Calculated properties

With DFT-r2SCAN, we obtain for Co1 Pt1 [Pm-3m, cubic] (under 6 GPa pressure) a cell volume per atom of 13.5 Å3/atom. In experiments on Co1 Pt1 (P4/mmm) at ambient pressure, the volume is 13.34 Å³/atom (diffraction). With DFT-PBEsol, we obtain for a sheet of VCrCl6 (+1.5% biaxial strain in its plane) a net magnetization of 0.62 μB per atom. With DFT-PBE, we obtain for TaNb2VC2 [Cm] (+3.6% uniaxial strain along [100]) a cell volume per atom of 13.5 Å3/atom. Calculations on Hf1 O3 Sr1 [Imma, orthorhombic] (-0.5% [100] uniaxial strain) with DFT-PBEsol yield a lowest zone-centre optic mode frequency (negative when imaginary) of 77.15 1/cm, an average high-frequency dielectric constant of 4.436 and a static refractive index n(0) averaged over directions of 2.106. With DFT-PBEsol, we obtain for Ba1 O6 Sc2 Ti1 [Imm2, orthorhombic] a static ε<sub>r</sub> of 20.9. Calculations on Bi1 In5 Sb4 [Imm2, orthorhombic] (+0.75% biaxial strain parallel to (001)) with DFT-PBEsol yield a maximum distance from In to its first-shell neighbors of 2.904 Å and an ε<sub>⊥</sub> (normal to the (001) plane) of -0.877 %. Calculations on wurtzite Si<sub>0.5</sub>Ge<sub>0.5</sub> with GFN1-xTB (tight binding) yield a longitudinal sound velocity v<sub>l</sub> (polycrystalline) of 5.913 km s⁻¹, a transverse acoustic velocity v<sub>T</sub> in polycrystalline form of 3.244 km s⁻¹ and a θ<sub>D</sub>^el of 377.7 K. With r2SCAN+rVV10, we obtain for Ge1 Hf2 O8 Zr1 [Amm2, orthorhombic] a theoretical band gap E<sub>g</sub> of 3.29 eV. Calculations on Hg2 La1 [P6/mmm, hexagonal] (-3% biaxial strain parallel to (0001), zero out-of-plane strain) with DFT-r2SCAN yield an average nearest-neighbor distance of 2.992 Å, a shortest La–X distance (X in the first shell) of 3.357 Å and a maximum distance from La to its first-shell neighbors of 3.674 Å. With DFT-r2SCAN, we obtain for Al5InAs6 [P31m] (remark: without LO-TO splitting) a highest optical phonon frequency at Γ of 362 1/cm. With DFT-PBEsol, we obtain for Hf1 O6 Sn1 Sr2 [P4/m, tetragonal] (remark: without LO-TO splitting) a highest optical phonon frequency at Γ of 771 1/cm. Calculations on C1 Ge1 Pb2 [Pmn2<sub>1</sub>, orthorhombic] with DFT-PBEsol yield a cell volume per atom of 24.3 Å3/atom. Calculations on Pb3 S2 Se1 [I4/mmm, tetragonal] (+1% [001] uniaxial strain) with DFT-PBEsol yield a cell volume per atom of 26.8 Å3/atom. With DFT-PBEsol, we obtain for SrHfBr2 [P-3m1] (on the lattice of SrHfI2) an average DOS within approximately ±0.2 eV of the Fermi level of 0.662 states/eV per atom and an average electron speed at the Fermi level of 3.180 10⁵ m/s. With DFT-PBE, we obtain for Ni1 Rb2 Te2 [Immm, orthorhombic] (-1% [010] uniaxial strain) a strain energy per atom of 0.299 meV atom⁻¹ and a σ<sub>uniaxial</sub> (tensile > 0) of -0.275 GPa. Calculations on ordered In<sub>0.25</sub>Ga<sub>0.75</sub>Se [P3m1, trigonal] with revTPSS (remark: doubtful: it includes the strain energy of another functional's geometry) yield a formation energy from the elements of -0.53 eV per atom.